{"formula": "rhombohedral As1 I6 Sb1", "sg": "No. 146", "xc": "PET-MAD-S 1.6+D3(BJ) (machine-learned potential)", "formation energy from the elements [eV/atom]": -0.56}
{"formula": "RuPt", "sg": "R-3m", "case": "-0.5% biaxial strain in the (0001) plane", "xc": "DFT-PBEsol", "remark": "without LO-TO splitting", "highest-frequency Γ mode without LO–TO splitting [cm^-1]": 218}
{"formula": "trigonal Mo1 Se1 Te1", "sg": "No. 156", "case": "+1.5% (0001) biaxial strain", "xc": "rev-vdW-DF2", "relative change in the (0001) interplanar spacing [%]": -0.767}
{"formula": "TiO2-II", "sg": "Pbcn", "case": "at 6 GPa", "xc": "DFT-r2SCAN", "volume [Å³ per atom]": 10.0, "measured": "TiO2 (P42/mnm) at ambient pressure: volume = 10.41 Å³/atom (diffraction)"}